compound	symmetry	case	method	remark	result	lab value
trigonal V₂Si₃C₅	P3m1, No. 156	-	GGA-PBEsol	-	volume 10.8 Å^3/atom	-
orthorhombic ordered Zr₀.₅Hf₀.₅Si	Pmmm, No. 47	on the lattice of ZrTiSi2	LDA	-	average Fermi velocity 5.800 10⁵ m/s	-
Cu2Sb-type MnAlGe	P4/nmm	-	GGA-PBE	-	volume 15.0 Å^3/atom	volume 15.15 Å³/atom (diffraction)
tetragonal lithium niobate	P4/mbm, No. 127	-	HSE06@PBE	-	theoretical minimum direct band gap 4.003 eV	LiNbO3 (R3c): smallest direct gap 4.3 eV (single crystal, 298 K, direct transition)
orthorhombic InAlAsSb	Pmm2, No. 25	+1.2% uniaxial strain along [001]	MACE-MPA-0+D3(BJ) (machine-learned potential)	-	volume 28.5 Å^3/atom	-
triclinic In₂YAlN₄	P1, No. 1	-	GGA-PBEsol	doubtful: it relaxed to a cell whose proportions differ from the given one's by over 8%	formation energy per atom -0.73 eV atom⁻¹	-
trigonal GaBPSb	P3m1, No. 156	+0.8% biaxial strain in the (10-10) plane	LDA	-	E_strained − E_unstrained 1.700 meV/atom; average in-plane normal stress (+ tensile, − compressive) 1.834 GPa	-
trigonal ZrPt₂Se₆	P3̄m1, No. 164	-	SCAN	doubtful: it includes the strain energy of another functional's geometry	formation energy per atom -0.83 eV atom⁻¹	-
cubic perovskite AgMgF₃	Pm3̄m, No. 221	-	GGA-PBE	-	lowest optical phonon frequency at Γ (imaginary shown as negative) 53.83 1/cm; average ε∞ 2.752; n∞ (orientational average) 1.659; optical birefringence (extraordinary minus ordinary) 0.000	-
Hf3NbN4	Pm-3m	-	GGA-PBEsol	-	electronic density of states near the Fermi level (within about 0.2 eV) 0.378 states/eV per atom	-
monoclinic CoPt₂NiSi₄	Pm, No. 6	+1.5% biaxial strain in the (001) plane	MACE-MPA-0 (machine-learned potential)	-	volume 13.8 Å^3/atom	-
trigonal ScCu₂InO₄	P3̄m1, No. 164	+2% uniaxial strain along [1-100]	GGA-PBE	-	theoretical minimum direct band gap 0.922 eV	-
rock-salt HfN	Fm-3m	-	GGA-PBEsol	-	electronic density of states near the Fermi level (within about 0.2 eV) 0.300 states/eV per atom; average Fermi velocity 11.01 10⁵ m/s; Hill shear modulus 170.6 GPa; E_VRH 428.6 GPa; C11 654.6 GPa; C12 111.8 GPa	shear modulus 174 GPa (rock salt), Young's modulus 498 GPa (rock salt, orientation average from single-crystal elastic constants), C11 679 GPa (295 K, neutron scattering), C12 119 GPa (295 K, neutron scattering)
tetragonal Nb₄TiN₅	I4/mmm, No. 139	-	SevenNet-l3i5 (machine-learned potential)	-	volume 10.9 Å^3/atom	-
tetragonal zirconia	P4₂/nmc, No. 137	-1.5% biaxial strain in the (110) plane	GGA-PBE	-	volume 11.3 Å^3/atom	unstrained ZrO2 (P42/nmc): volume 11.16 Å³/atom (diffraction)
ScAlO3	R3c	-	GGA-PBE	-	lowest optical phonon frequency at Γ (imaginary shown as negative) 228.9 1/cm	-